| crystal | space group | system | theory | remark | calculated smallest direct gap [eV] | observed |
|---|---|---|---|---|---|---|
| tin(II) sulfide | - | two-dimensional structure, +0.8% uniaxial strain along a shortest lattice vector | GLLB-SC | - | 2.378 | - |
| ZnAlGaSe₄ | I-4 | - | r²SCAN | - | 2.545 | - |
| ordered Mg₀.₅Zn₀.₅O | P3m1 | - | PBE0@PBE | - | 3.853 | Mg0.5Zn0.5O (alloy, P63mc): band gap 4.5 eV (film) |
| CuAlO2 | Pna21 | +3% biaxial strain in the (010) plane | r²SCAN | - | 0.916 | - |
| ordered W₀.₅Mo₀.₅S₂ | - | two-dimensional structure, +1% uniaxial strain in its plane, at right angles to a shortest lattice vector | PBEsol | - | 1.766 | - |
| Hg₃AsSe₄I | P6₃mc | +3.38% shear strain between [1-100] and [11-20] | HSE06@PBE | - | 1.931 | - |
| anatase-type zirconium oxide | - | -3% biaxial strain in the (110) plane, other dimensions held | PBEsol | - | 4.125 | unstrained ZrO2 (monoclinic, P21/c): smallest direct gap 5.3 eV (electron energy loss spectroscopy) |
| Cd2Zn3S3Se2 | R3m | -3% uniaxial strain along [0001] | AM05+U | - | 1.572 | - |
| YScAl₂O₆ | P-3m1 | -0.5% biaxial strain in the (10-10) plane | PBE | - | 4.158 | - |
| In₂Al₂As₃Sb | Pm | - | HSE06@PBE | - | 1.015 | - |
| Sr2PtWO6 | I4/m | - | SCAN | - | 1.150 | - |
| Cs₂LiInCl₆ | P4/mmm | +3.6% uniaxial strain along [110], other dimensions held | HSE06@PBE | - | 2.473 | - |
| W₂MoSi₆ | C222 | - | r2SCAN+rVV10 | doubtful: the gap is so narrow that the bands may be crossed or inverted | 0.689 | - |
| MoW₃Se₆Te₂ | - | two-dimensional structure, +2% uniaxial strain in its plane, at right angles to a shortest lattice vector | r²SCAN | - | 1.479 | - |
| TaMo2ReS8 | Imm2 | - | PBE+D3(BJ) | - | 1.496 | - |
| barium aluminum niobate | P4/mmm | - | HSE06@PBE | - | 2.756 | - |
| gallium(II) selenide | - | two-dimensional structure | PBE+D3 | - | 2.044 | - |
| HgSe | P3221 | - | GW (G0W0 from PBE) | - | 1.970 | HgSe (F-43m): band gap 0.0 eV (zero-gap material) |
| hafnium orthosilicate | Cmmm | -1.2% biaxial strain in the (001) plane | HSE06 | - | 3.541 | - |
| Pb₃CdSnS₅ | I4mm | - | HSEsol | - | 0.506 | - |
| Bi3SbSeTe5 | Pm | -2.4% uniaxial strain along [100] | PBE0@PBE | - | 1.024 | - |
| InGa₅P₃As₃ | Cm | -1.5% biaxial strain in the (001) plane | PBEsol | - | 0.653 | - |
| wurtzite aluminum arsenide | - | - | GW (G0W0 from PBE) | - | 2.337 | AlAs (zincblende, F-43m): smallest direct gap 3.14 eV (300 K, transmission) |
| KSrCO₃F | P-6m2 | - | LAK | - | 4.223 | optical gap 6.36 eV (single crystal, UV transmission cut-off wavelength) |